HSE run on MnIn2O4 (Fd-3m), +1.5% biaxial strain in the (001) plane, other dimensions held finished: calculated band gap = 2.09 eV
GGA-PBEsol run on Sr2ZrSnO6 (I4/m), +1.6% uniaxial strain along [001] finished: energy relative to the unstrained cell = 2.682 meV/atom, uniaxial stress, positive in tension = 4.064 GPa
PW91 run on HfMoN2 (P-6m2) finished: density of states within about 0.2 eV of the Fermi level = 0.614 states/eV per atom, mean Fermi velocity = 2.787 10⁵ m/s
GGA-PBE run on ordered GaP0.25As0.75 (R3m) finished: lowest optical phonon at the zone centre (negative if imaginary) = 52.03 cm⁻¹
WC run on ZnO (P42/mnm) finished: bulk modulus = 135 GPa; vs experiment: ZnO (hexagonal, P63mc): bulk modulus 143.5 GPa (single crystal, 293 K, Reuss value from single-crystal elastic constants)
B3LYP run on ordered In0.5Al0.5Sb (P-4m2), (110) in-plane biaxial strain of +2%, no out-of-plane cell relaxation finished: calculated smallest direct gap = 1.262 eV
HSE run on SnSSe, two-dimensional structure finished: calculated band gap = 1.55 eV
GGA-PBE run on Pt2Bi (P4/nmm) finished: volume = 20.1 Å³ per atom
BKS (force field) run on orthorhombic tridymite (SiO2) (C222_1), uniaxially strained by +1.6% along [100] finished: energy relative to the unstrained cell = 0.640 meV/atom, uniaxial stress, positive in tension = 0.872 GPa
HSE06@PBE run on ordered Ge0.75Si0.25O2 (C2), +2% (001) biaxial strain finished: calculated smallest direct gap = 5.735 eV
r²SCAN run on Sn3SSe5, two-dimensional structure, under an in-plane biaxial strain of +1% (remark: doubtful) finished: electron effective mass = 0.34 electron masses
GGA-PBE run on C1b NiMnSb, at p = 15 GPa finished: density of states within about 0.2 eV of the Fermi level = 0.282 states/eV per atom, mean Fermi velocity = 7.261 10⁵ m/s, spin polarisation near the Fermi level = 53.03 %, largest spin moment on one atom = 3.422 μB; vs experiment: NiMnSb (F-43m) at ambient pressure: ordered moment 3.85 μB (for Mn, XMCD sum rules)
PBE+D3 run on Bi3SbS6 (R3m) finished: electron effective mass = 0.22 electron masses
DFT-LDA run on Tl4HfSnF12 (P-3m1) finished: density = 7.949 g/cm³, mean distance to the nearest neighbour = 2.145 Å, lattice constant a = 5.903 Å, lattice constant c = 9.294 Å, mean distance from the Hf site to its 6 nearest neighbours = 1.987 Å
HSE run on BiI (F-43m) finished: calculated band gap = 0.00 eV; vs experiment: BiI (C2/m): band gap 0.09 eV (ARPES)
GGA-PBEsol run on TaMo2N3 (P-6m2) finished: calculated band gap = 0.00 eV
HSE06@PBE run on Zr3Si3N8 (R3), -3% biaxial strain in the (0001) plane finished: calculated smallest direct gap = 4.018 eV
mBJ run on Ba3Sn2O7 (Fmmm), lattice fixed to that of Sr3Sn2O7 finished: calculated band gap = 3.92 eV
PW91 run on PbSn3O4, two-dimensional structure (remark: doubtful) finished: ionization energy = 4.71 eV
rev-vdW-DF2 run on ordered GeS0.5Se0.5 (P2_1/m), uniaxially strained by -1.6% along [100] finished: calculated smallest direct gap = 1.044 eV; vs experiment: unstrained GeS0.5Se0.5 (alloy, Pnma): smallest direct gap 1.38 eV (polarised absorption and photoreflectance)
DFT-LDA run on In2Ga5As7 (R3m) finished: formation energy = -0.27 eV per atom
r²SCAN run on ScIn2N3 (Cmc21), +0.5% uniaxial strain along [001] finished: longest distance from In to its first shell of neighbours = 2.181 Å, mean transverse strain = -0.158 %
rVV10 run on SnPbSeTe (R3m) finished: formation energy = -0.43 eV per atom
PET-OMat-S (machine-learned potential) run on HfVO4 (Pc) finished: bulk modulus = 202 GPa
GGA-PBEsol run on argutite (GeO2) finished: formation energy = -1.65 eV per atom; vs experiment: formation enthalpy -580 kJ/mol (tetragonal, 298 K)
PBE+D3(BJ) run on W2S3Se (Cm), at 4 GPa finished: longest distance from W to its first shell of neighbours = 2.516 Å, change in volume = -5.883 %
HSE run on BaCaTi2O6 (Cm), lattice fixed to that of BaSrTi2O6 finished: calculated band gap = 3.63 eV
PET-OMAD-S (machine-learned potential) run on CdZnSe2 (P3m1) finished: bulk modulus = 55 GPa
GGA-PBEsol run on RuV3O8 (Pmmm) finished: magnetic moment = 0.04 μB per atom
RPBE run on CoPtAl2 (P4/mmm), (001) in-plane biaxial strain of +2%, no out-of-plane cell relaxation finished: magnetic moment = 0.19 μB per atom
r²SCAN run on InGaPAs (C2), C2 order (remark: doubtful: it includes the strain energy of another functional's geometry) finished: energy relative to the I212121 order = 1.236 meV/atom
r²SCAN run on KAg2PS4 (I-42m) finished: volume = 22.7 Å³ per atom; vs experiment: volume 22.56 Å³/atom (diffraction)